compound & symmetry & case & functional & remark & result & experiment \\
\hline
Al20Si4P15 & Pmma & - & GGA-PBEsol & - & compression modulus 82 GPa & - \\
hexagonal antiperovskite Ba$_3$SbN & - & temperature: 600, bands: hse06, carriers: holes, doping: 19 & strained cells' stresses (r²SCAN+rVV10) & - & longitudinal elastic modulus (AMSET input) 53 GPa & - \\
TlBiS$_4$ & Ibca & temperature: 900, bands: hse06, carriers: electrons, doping: 19 & perturbation theory (r²SCAN) & - & ion-clamped dielectric constant passed to AMSET 10.9 & - \\
UCoC$_2$ & P4/nmm & - & r²SCAN & - & direction-averaged CLTE at 300 K (full QHA with r2SCAN) 10.5 ×10⁻⁶ K⁻¹; percentage of the positive CTE contribution offset by negative-Grüneisen modes at 300 K (r2SCAN) 0.00 % & - \\
Zn3SbI3 & Pmn21 & - & r²SCAN & - & volumetric mass density 4.82 g/cm³; energy relative to competing phases 100 meV atom⁻¹; cohesive energy 1.91 eV atom⁻¹; electronic density of states at the Fermi level N(E$_F$) 0.10 per eV per atom & - \\
β-gallium sesquioxide & C2/m & - & HSE & - & theoretical lowest direct bandgap 4.20 eV; theoretical E$_g$^SOC 4.18 eV & smallest direct gap 4.76 eV (β, monoclinic), band gap 4.8 eV (approximate) \\
AgScS2 & P-3m1 & - & r²SCAN+rVV10 & - & volumetric mass density 4.75 g/cm³; energy relative to competing phases -15 meV atom⁻¹; cohesive energy 4.82 eV atom⁻¹ & - \\
InGa$_7$Se$_{11}$ & P1 & temperature: 300, mass of: In, mass: 10.0 & Boltzmann equation in r²SCAN+rVV10, with In's mass set to 10 & - & relative coherence contribution to the lattice thermal conductivity at 300 K (BTE, r2SCAN, one element's mass changed) 6.00 %; four-phonon scattering fraction for heat-carrying modes at 300 K from the Boltzmann transport equation with r2SCAN and an altered atomic mass for one element 10.0 %; κ-weighted median phonon MFP at 300 K with mass substitution on one element (Boltzmann transport, r2SCAN meta-GGA) 68.4 nm; κ$_L$ along a at 300 K (BTE, r2SCAN, one element's mass modified) 2.77 W/m·K; phonon thermal conductivity along the b axis at T = 300 K from r²SCAN Boltzmann transport calculations with the mass of one atomic species modified 2.34 W/m·K; κ$_L$ along c at 300 K (r2SCAN BTE, mass of one atomic species changed) 2.58 W/m·K & - \\
Li3HTe & Pm-3m & - & r²SCAN & - & magnetization M 0.00 μB per atom & - \\
Sc6RuN4 & I4/mmm & - & r²SCAN & - & compression modulus 170 GPa & - \\
Sc$_3$Pt$_2$AuSnSb$_2$ & P3m1 & (11$\bar{2}$1) surface & r²SCAN & may be polar & γ$_{surf}$ 1.42 J/m² & - \\
Mg3InN & Pm-3m & - & r²SCAN & - & formation energy per atom -0.43 eV atom⁻¹ & - \\
CaMgAu4 & F-43m & - & r²SCAN & - & formation energy per atom -0.49 eV atom⁻¹ & - \\
Bi$_2$Po$_5$ & R$\bar{3}$m & (0001) surface & r²SCAN+D4 & - & γ$_{surf}$ 0.24 J/m² & - \\
NaCaPbInSe$_4$ & Imma & (110) surface & r²SCAN & - & ionization energy 5.17 eV & - \\
Tl2NiMnO6 & R3 & - & r²SCAN+U & - & DOS effective mass of electrons m$_{de}$ 0.21 m_e; hole density-of-states effective mass 2.69 m_e; minimum energy separation to the next conduction band for states near the CBM 1.42 eV; smallest principal value of the conduction-band effective mass tensor 0.33 m_e; m*$_e$ along the heaviest axis 0.36 m_e; magnitude of the exchange splitting of the conduction band edge 0.07 eV & - \\
K$_2$Cu$_2$(SeO$_3$)$_3$ & C2/m & temperature: 300 & r²SCAN+U & without scattering by spins & r2SCAN+U Boltzmann-transport lattice thermal conductivity κ$_l$ along the highest-κ direction at 300 K 2.62 W/m·K; κ$_l$,avg (300 K, isotopically pure, BTE, r²SCAN+U) 1.44 W/m·K; BTE-calculated LTC along the a axis at 300 K using r2SCAN+U 0.99 W/m·K; b-axis κ$_L$ at 300 K from the phonon BTE with r2SCAN+U 2.62 W/m·K; c-axis lattice thermal conductivity at 300 K from the Boltzmann transport equation with r2SCAN+U 0.70 W/m·K & - \\
zinc-blende gallium(III) antimonide & - & - & DD-r²SCANH with spin-orbit coupling & - & theoretical band gap 0.58 eV & band gap 0.8 eV (80 K, optical absorption edge) \\
ZrNb7 & Im-3m & - & PBEsol with the coupling to phonons & - & Sommerfeld coefficient 71.12 mJ/(mol K²) & - \\
plumbous oxide & R3 & - & r²SCAN & - & atomic volume 20.8 Å³/atom & PbO (P4/nmm): volume 19.83 Å³/atom (295 K, diffraction) \\
Ti$_3$Ru$_2$RhSiP$_2$ & Amm2 & spin-orbit: if heavy & r²SCAN with the coupling to phonons & - & r2SCAN electronic specific heat coefficient γ, including any spin-orbit correction 20.99 mJ/(mol K²) & - \\
ZrSeS$_2$ & P2$_1$/m & carriers: electrons & HSE06 with spin-orbit coupling where it matters, over all directions & - & m$_e$* 0.59 m_e & - \\
GeMoN$_2$S & P3m1 & - & HSE & - & theoretical lowest direct bandgap 2.33 eV; theoretical E$_g$^SOC 1.93 eV; volumetric mass density 5.16 g/cm³; energy relative to competing phases -6 meV atom⁻¹ & - \\
α-NaVO3 & C2/c & (31-1) surface & r²SCAN+rVV10 & - & γ$_{surf}$ 0.60 J/m² & - \\
cadmium gallium oxide & R3m & temperature: 300 & Boltzmann equation in PET-MAD, on a structure that the potential relaxed and DFT didn't & - & isotropic average of the lattice thermal conductivity κ$_l$ at 300 K from MLP-based BTE calculations 1.95 W/m·K; highest principal lattice thermal conductivity at 300 K from the Peierls–Boltzmann equation with a machine-learned force field 2.22 W/m·K; MLIP-BTE phonon thermal conductivity at 300 K, minimised over all directions 1.81 W/m·K; anisotropy factor κ$_{lat}$(max)/κ$_{lat}$(min) at T = 300 K from the BTE with MLIP force constants 1.23; MLIP-BTE average κ$_{lat}$ at 300 K with no isotope scattering 1.95 W/m·K; average fractional linewidth Γ/ω at T = 300 K from the phonon BTE with an ML potential 5.40 % & - \\
HfSn2S4 & Pnma & - & r²SCANh & - & atomic volume 24.5 Å³/atom & - \\
C40 chromium disilicide & - & - & r²SCAN & - & maximum directional lattice thermal conductivity at 300 K from the Boltzmann transport equation with r2SCAN 34.37 W/m·K & - \\
GeSiB$_{38}$As$_{38}$ & P3 & - & r²SCAN & - & phonon MFP at 50% of cumulative κ$_L$ at 300 K from the Boltzmann transport equation with r2SCAN 425.9 nm; 4-phonon to total scattering rate ratio for heat-carrying modes (phonon BTE, r2SCAN, 300 K) 13.3 % & - \\
GaAlP$_2$ & R3m & - & r²SCAN & - & formation energy per atom -0.63 eV atom⁻¹ & - \\
Ag3Au3Ge10P12 & C2 & - & r²SCAN+rVV10 & - & atomic volume 19.4 Å³/atom & - \\
MoO$_2$F & P4/mmm & - & r²SCAN & - & reflectance difference between polarizations at 555 nm 47 points & - \\
calcite calcium carbonate & - & - & r²SCAN & - & volumetric mass density 2.71 g/cm³; energy relative to competing phases -223 meV atom⁻¹; cohesive energy 6.08 eV atom⁻¹ & density 2.71 g/cm³ (calcite, at STP), cohesive energy 2849.3 kJ/mol (298 K, enthalpy of atomisation at 298.15 K) \\